{"compound": "A15 trivanadium silicide", "space_group": "Pm3̄n, No. 223", "system": "[111] axis strained uniaxially by +1.6%", "method": "rMS-RPBEl", "cell volume per atom [Å^3/atom]": 13.0, "measured": "unstrained V3Si (Pm-3n): volume 13.03 Å³/atom (diffraction)"}